{"compound": "MgAu2O4", "space_group": "I41/a", "method": "r2SCAN", "remark": "without LO-TO splitting", "highest Γ-point phonon frequency [cm-1]": 627}
{"compound": "Hf2Si (dihafnium silicide)", "space_group": "I4/mcm", "system": "+2% uniaxial strain along [110], other dimensions held", "method": "r2SCAN", "remark": "without LO-TO splitting", "highest Γ-point phonon frequency [cm-1]": 341}
{"compound": "NiPt", "space_group": "R-3m", "method": "CHGNet 0.3.0 (machine-learned potential)", "remark": "without LO-TO splitting", "highest Γ-point phonon frequency [cm-1]": 205}
{"compound": "RuAsTe", "space_group": "P21/c", "system": "+1.8% shear strain between [100] and [010]", "method": "PBEsol", "remark": "without LO-TO splitting", "highest Γ-point phonon frequency [cm-1]": 304}
{"compound": "KIBr2", "space_group": "P63/mmc", "method": "r2SCAN", "remark": "without LO-TO splitting", "highest Γ-point phonon frequency [cm-1]": 204}
{"compound": "YLuV2O8", "space_group": "I-4", "method": "r2SCAN", "remark": "without LO-TO splitting", "highest Γ-point phonon frequency [cm-1]": 845}
{"compound": "cubic spinel zinc orthogermanate", "space_group": "Fd-3m", "experimental value": "Zn2GeO4 (R-3): highest zone-centre phonon = 802 cm⁻¹ (micro-Raman)", "method": "PBEsol", "remark": "without LO-TO splitting", "highest Γ-point phonon frequency [cm-1]": 720}
{"compound": "Cd4Se3Te", "space_group": "P3m1", "method": "PBEsol", "remark": "without LO-TO splitting", "highest Γ-point phonon frequency [cm-1]": 191}
{"compound": "InGa4P2As3", "space_group": "R3m", "system": "+2.4% biaxial strain in the (0001) plane", "method": "PBEsol", "remark": "without LO-TO splitting", "highest Γ-point phonon frequency [cm-1]": 358}
{"compound": "LaPd2Si", "space_group": "R-3m", "system": "on the lattice of LaPd2Ga", "method": "r2SCAN", "remark": "without LO-TO splitting", "highest Γ-point phonon frequency [cm-1]": 248}
{"compound": "KN3 (potassium azide)", "space_group": "P4/mmm", "experimental value": "KN3 (I4/mcm): highest zone-centre phonon = 2002 cm⁻¹ (infrared)", "method": "PBEsol", "remark": "without LO-TO splitting", "highest Γ-point phonon frequency [cm-1]": 2141}
{"compound": "LaPtIn3", "space_group": "I4mm", "method": "MACE-MPA-0 (machine-learned potential)", "remark": "without LO-TO splitting", "highest Γ-point phonon frequency [cm-1]": 183}
{"compound": "BeHgGeSe4", "space_group": "I-4", "method": "SevenNet-0 (machine-learned potential)", "remark": "without LO-TO splitting", "highest Γ-point phonon frequency [cm-1]": 471}
{"compound": "Pb6SSe5", "space_group": "C2/m", "system": "-0.5% biaxial strain in the (100) plane", "method": "PET-OMat-S (machine-learned potential)", "remark": "without LO-TO splitting", "highest Γ-point phonon frequency [cm-1]": 160}
{"compound": "SiO2 (silicon dioxide)", "space_group": "C2221", "experimental value": "SiO2 (P42/mnm): highest zone-centre phonon = 966.2 cm⁻¹ (Raman)", "method": "PBEsol", "remark": "without LO-TO splitting", "highest Γ-point phonon frequency [cm-1]": 1239}
{"compound": "GeSi2C3", "space_group": "P3m1", "method": "r2SCAN", "remark": "without LO-TO splitting", "highest Γ-point phonon frequency [cm-1]": 924}
{"compound": "Hg2SnSiSb4", "space_group": "I-4", "method": "PBEsol", "remark": "without LO-TO splitting", "highest Γ-point phonon frequency [cm-1]": 311}
{"compound": "Ca2Ga3Si", "space_group": "Cm", "method": "PET-OMAD-S (machine-learned potential)", "remark": "without LO-TO splitting", "highest Γ-point phonon frequency [cm-1]": 252}
{"compound": "PbSi7C8", "space_group": "P-4m2", "method": "PET-OMAD-S+D3(BJ) (machine-learned potential)", "remark": "without LO-TO splitting", "highest Γ-point phonon frequency [cm-1]": 886}
{"compound": "PtSiS", "space_group": "Pca21", "method": "r2SCAN", "remark": "without LO-TO splitting", "highest Γ-point phonon frequency [cm-1]": 452}
{"compound": "YSc2InN", "space_group": "P4/mmm", "system": "+1.5% uniaxial strain along [110], other dimensions held", "method": "LDA", "remark": "without LO-TO splitting", "highest Γ-point phonon frequency [cm-1]": 499}
{"compound": "Ca2Cd3Se4Te", "space_group": "Cm", "system": "+1.5% uniaxial strain along [100]", "method": "PBEsol", "remark": "without LO-TO splitting", "highest Γ-point phonon frequency [cm-1]": 204}
{"compound": "Mo2Ni", "space_group": "I4/mcm", "method": "PET-OMat-S (machine-learned potential)", "remark": "without LO-TO splitting", "highest Γ-point phonon frequency [cm-1]": 330}
{"compound": "Ag3CuCl4", "space_group": "I-42m", "system": "+3.6% biaxial strain in the (100) plane", "method": "MACE-MPA-0 (machine-learned potential)", "remark": "without LO-TO splitting", "highest Γ-point phonon frequency [cm-1]": 211}
{"compound": "GaBiO4", "space_group": "Cmmm", "method": "LDA", "remark": "without LO-TO splitting", "highest Γ-point phonon frequency [cm-1]": 683}
{"compound": "Na2SnO3 (sodium metastannate)", "space_group": "C2/c", "method": "r2SCAN", "remark": "without LO-TO splitting", "highest Γ-point phonon frequency [cm-1]": 692}
{"compound": "TiAl2", "space_group": "P6222", "method": "HSE06", "remark": "without LO-TO splitting", "highest Γ-point phonon frequency [cm-1]": 360}
{"compound": "HfCuSn", "space_group": "P63mc", "system": "-1% uniaxial strain along [1-100]", "method": "PBEsol", "remark": "without LO-TO splitting", "highest Γ-point phonon frequency [cm-1]": 220}
{"compound": "Mg2SnGeAs4", "space_group": "I-4", "method": "r2SCAN", "remark": "without LO-TO splitting", "highest Γ-point phonon frequency [cm-1]": 298}
{"compound": "Li3Sc3Ag3Al2Ga", "space_group": "Imm2", "method": "PET-MAD-S 1.6 (machine-learned potential)", "remark": "without LO-TO splitting", "highest Γ-point phonon frequency [cm-1]": 388}
{"compound": "Rb2BiSbO4", "space_group": "C2", "system": "-1.5% uniaxial strain along [100]", "method": "r2SCAN", "remark": "without LO-TO splitting", "highest Γ-point phonon frequency [cm-1]": 613}
{"compound": "Sc4Se3SCl4", "space_group": "Fmm2", "system": "-2% biaxial strain in the (001) plane", "method": "rVV10", "remark": "without LO-TO splitting", "highest Γ-point phonon frequency [cm-1]": 323}